{"formula": "trigonal Ge₂V₂Te₅", "sg": "P3̄m1, no. 164", "xc": "RPBE", "DOS spin polarization near EF [%]": 95.06, "maximum spin magnetic moment on a single atom [Bohr magnetons]": 2.068}
{"formula": "cubic Ca-In compound Ca₃In", "sg": "Fm3̄m, no. 225", "case": "under biaxial strain of +1% in the (001) plane", "xc": "MACE-MPA-0 (machine-learned potential)", "atomic volume [Å^3/atom]": 32.1}
{"formula": "W4C3", "sg": "R-3m", "xc": "MACE-MPA-0 (machine-learned potential)", "atomic volume [Å^3/atom]": 11.2}
{"formula": "B3 silver bromide", "xc": "DFT-LDA", "atomic volume [Å^3/atom]": 27.9, "experiment": "AgBr (Fm-3m): volume 24.07 Å³/atom (diffraction)"}
{"formula": "zinc-blende GaAs", "sg": "F-43m", "case": "-0.8% uniaxial strain along [110]", "xc": "r2SCAN0", "calculated bandgap energy [eV]": 1.90, "experiment": "unstrained GaAs (sphalerite, F-43m): band gap 1.42 eV (298 K)"}
{"formula": "orthorhombic AlGaAsSb", "sg": "Pmm2, no. 25", "xc": "DFT-LDA", "ΔHf [eV atom⁻¹]": -0.24}
{"formula": "ZrSSe", "case": "2D sheet, both in-plane lattice constants changed by -0.8%", "xc": "vdW-DF-C09", "CBM effective mass [m_0]": 0.37}
{"formula": "tetragonal ordered Li₀.₈Na₀.₂F", "sg": "I4/mmm, no. 139", "xc": "vdW-DF-cx", "CBM effective mass [m_0]": 0.79}
{"formula": "orthorhombic ordered Sn₀.₅Ge₀.₅Se", "sg": "Pmc2₁, no. 26", "case": "under biaxial strain of -0.75% in the (001) plane", "xc": "GW (G0W0@PBEsol)", "calculated direct gap Eg,dir [eV]": 1.132}
{"formula": "hexagonal potassium zinc arsenide KZnAs", "sg": "P6₃mc, no. 186", "xc": "TPSS", "remark": "doubtful: it includes the strain energy of another functional's geometry", "ΔHf [eV atom⁻¹]": -0.36}
{"formula": "Re₃Te₂Se₂Br", "case": "2D sheet, both in-plane lattice constants changed by +1.5%", "xc": "revTPSS", "E_vac − E_CBM [eV]": 5.03}
{"formula": "monoclinic Mg-Ag-Au-Zn compound Mg₅AgAuZn₅", "sg": "Pm, no. 6", "xc": "GGA-PBEsol", "shortest center-to-vertex distance in the Zn coordination polyhedron [Å]": 2.675, "longest Zn bond length in the first coordination shell [Å]": 3.139}
{"formula": "monoclinic scandium indium aluminum nitride Sc₃InAlN₅", "sg": "C2/c, no. 15", "xc": "PET-OMat-S (machine-learned potential)", "isotropic aggregate VS [km s⁻¹]": 4.931, "Debye temperature (elastic) [K]": 726.8}
{"formula": "tetragonal strontium titanium lead oxide Sr₂TiPbO₆", "sg": "P4/mmm, no. 123", "xc": "MS2", "mh* (harmonic average over directions) [m_0]": 1.256}
{"formula": "GaAl3N2P2", "sg": "Pm", "xc": "GGA-PBE", "lowest zone-center optical phonon frequency (negative if imaginary) [1/cm]": 115.6}
{"formula": "tetragonal yttrium scandium indium nitride YScInN₃", "sg": "I4mm, no. 107", "case": "under biaxial strain of +3% in the (110) plane", "xc": "GGA-PBE", "lattice parameter a [Å]": 3.361, "lattice parameter c [Å]": 14.59, "calculated density [g/cm3]": 5.863, "mean nearest-neighbour distance [Å]": 2.265, "shortest center-to-vertex distance in the Sc coordination polyhedron [Å]": 2.197, "longest Sc bond length in the first coordination shell [Å]": 2.436}
{"formula": "hexagonal hafnium tungsten nitride HfWN₂", "sg": "P6̄m2, no. 187", "xc": "r²SCAN", "remark": "doubtful: it includes the strain energy of another functional's geometry", "ΔHf [eV atom⁻¹]": -0.91}
{"formula": "aluminum nitride (AlN)", "xc": "DFT-LDA", "calculated direct gap Eg,dir [eV]": 4.642, "experiment": "band gap 6.2 eV (adamantine, 300 K)"}
{"formula": "cubic indium (In)", "sg": "Im3̄m, no. 229", "xc": "r²SCAN", "atomic volume [Å^3/atom]": 26.4, "experiment": "In (I4/mmm): volume 26.02 Å³/atom (diffraction)"}
{"formula": "CdAl2HfO6", "sg": "P-3m1", "xc": "GW (G0W0@PBE)", "calculated bandgap energy [eV]": 3.33}
{"formula": "monoclinic SnSi₅C₂Ge₄", "sg": "Cm, no. 8", "case": "uniaxially strained by +2.4% along [100]", "xc": "SCAN", "electronic DOS in a window of about ±0.4 eV centered on the Fermi energy [states/eV per atom]": 0.049, "strain energy per atom [meV/atom]": 4.773, "uniaxial stress (+ tensile, − compressive) [GPa]": 3.602}
{"formula": "rhombohedral bismuth iron aluminum oxide Bi₂FeAlO₆", "sg": "R3, no. 146", "case": "under biaxial strain of +3% in the (0001) plane", "xc": "MACE-MPA-0 (machine-learned potential)", "remark": "not the ground state", "atomic volume [Å^3/atom]": 13.0}
{"formula": "trigonal MoWSeTe₃", "sg": "P3m1, no. 156", "xc": "PBE0@PBE", "calculated direct gap Eg,dir [eV]": 1.908}
{"formula": "orthorhombic Lu-Cu-Al compound LuCu₆Al₆", "sg": "Immm, no. 71", "case": "under biaxial strain of +1.6% in the (001) plane", "xc": "PET-OMat-S (machine-learned potential)", "strain energy per atom [meV/atom]": 5.047, "average in-plane stress (σxx + σyy)/2 (tensile > 0) [GPa]": 3.405}